First-principles data

| Formula | Space group | Case | Functional | Remark | Result | measured |
|---|---|---|---|---|---|---|
| Ag2MgSnSe4 | I-4 | temperature: 300 | DFT (r2SCAN) | - | r2SCAN Boltzmann-transport lattice thermal conductivity κl along the best-conducting direction at room temperature 0.62 W m⁻¹ K⁻¹; isotopically pure average lattice thermal conductivity at room temperature (r2SCAN, BTE) 0.61 W m⁻¹ K⁻¹; four-phonon contribution to the total scattering rate of heat-carrying phonons at room temperature (r2SCAN) 36 %; r2SCAN BTE mean free path Λ50 at 50% thermal conductivity accumulation at room temperature 18.4 nm; lattice thermal conductivity along the a axis at room temperature from the Boltzmann transport equation with r2SCAN 0.62 W m⁻¹ K⁻¹; κ_lat,b (300 K, BTE, r2SCAN) 0.62 W m⁻¹ K⁻¹ | - |
| BaPbMnReO6 | Imm2 | - | DFT (r2SCAN) | - | mean atomic volume 14 Å3/atom | - |
| Al2ZnCuCa2Sb2O12(101) | P4_2/n | - | DFT (r2SCAN) | - | specific surface energy 1.6 J/m^2 | - |
| Ta2TiCa2N5 | R3m | - | DFT (r2SCAN) | - | magnetic moment 0.0 Bohr magnetons per atom | - |
| WLuLaB6 | Pbam | - | DFT (r2SCAN) | - | crystallographic density Dx 9.17 g cm⁻³; energy above the convex hull of competing phases 52 meV atom⁻¹; cohesive energy Ec 6.50 eV atom⁻¹; DOS at the Fermi level 0.17 per eV per atom | - |
| BeZn3S4 | I-42m | temperature: 300 | Boltzmann equation in r2SCAN | - | κl,avg at room temperature (r²SCAN) 18.9 W m⁻¹ K⁻¹; 300 K lattice thermal conductivity (LTC) in the lowest-κ direction from r2SCAN Boltzmann transport calculations 18.53 W m⁻¹ K⁻¹; κL anisotropy (max/min) at room temperature from the r²SCAN phonon BTE 1.07; mean relative spectral width of the phonon modes at room temperature from Boltzmann transport theory at the r²SCAN level 0.75 %; wave-like tunneling fraction of the lattice thermal conductivity at room temperature from the Boltzmann transport equation with r2SCAN 0.55 % | - |
| TaIrSi | F-43m | - | r2SCAN+rVV10 | - | mean atomic volume 17 Å3/atom | TaIrSi (Pnma): volume = 14.64 Å³/atom (diffraction) |
| NaPb4LaSe6 | I41/amd | temperature: 300 | DFT (r2SCAN) | - | r2SCAN Boltzmann-transport lattice thermal conductivity κl along the best-conducting direction at room temperature 1.30 W m⁻¹ K⁻¹; isotopically pure average lattice thermal conductivity at room temperature (r2SCAN, BTE) 1.16 W m⁻¹ K⁻¹; 4-phonon to total scattering rate ratio for heat-carrying modes (phonon BTE, r2SCAN, 300 K) 15.9 %; r2SCAN BTE mean free path Λ50 at 50% thermal conductivity accumulation at room temperature 7.7 nm; lattice thermal conductivity along the a axis at room temperature from the Boltzmann transport equation with r2SCAN 1.30 W m⁻¹ K⁻¹; κ_lat,b (300 K, BTE, r2SCAN) 1.30 W m⁻¹ K⁻¹ | - |
| Al2SiO5 | Cmcm | carriers: holes | a thermal average over PBEsol's bands (fitted to HSE06's) | - | HSE06 hole conductivity mass m*_cond 1.959 m_e | - |
| Fe2TiO5 (iron(III) titanate) | P-1 | - | HSE06, on the structure from r2SCAN+U | - | high-frequency dielectric constant 5.86 | - |
| AlSi8As | R3m | - | DFT (r2SCAN) | - | ΔHf -0.1 eV atom⁻¹ | - |
| β-NaFeO2-type magnesium silicon nitride | - | - | first-order quasi-harmonic phonons in HSE06 (with r2SCAN's k-mesh correction) | - | mean atomic volume at room temperature from the HSE06 hybrid functional with lattice vibrations included 10.68 Å3/atom; fraction of the positive expansion contribution compensated by NTE modes (mode Grüneisen parameter γi < 0) at room temperature, calculated with HSE06 2 %; HSE06 a-axis CTE at room temperature 2.5 ppm/°C; thermal expansion coefficient along the b axis at room temperature (HSE06) 6.1 ppm/°C; HSE06 αc at room temperature 2.9 ppm/°C; lowest eigenvalue of the HSE06 thermal expansion tensor αij at room temperature 2.5 ppm/°C | linear thermal expansion coefficient = 3.82 10⁻⁶/K (polycrystal, 300 K), linear thermal expansion coefficient = 4 10⁻⁶/K (along c, 300 K, neutron powder diffraction) |
| SnGa2ZnN4(112) | I-42m | - | DFT (r2SCAN) | may be polar | specific surface energy 2.3 J/m^2 | - |
| NbTaAg2O6(02-21) | R3 | - | DFT (r2SCAN) | - | specific surface energy 0.9 J/m^2 | - |
| SnHg2Ag3CsAs4Se12 | P1 | temperature: 300 | r2SCAN+rVV10 | - | lattice contribution to the c-axis thermal conductivity at room temperature from Boltzmann transport theory at the r2SCAN level 0.24 W m⁻¹ K⁻¹ | - |
| AlPTe4 | P-42c | temperature: 900, bands: hse06, carriers: electrons, doping: 19 | phonons at Γ and the response to a field (r2SCAN+rVV10) | - | static dielectric constant εs (AMSET input) 14.0; effective polar optical phonon energy 11 meV | - |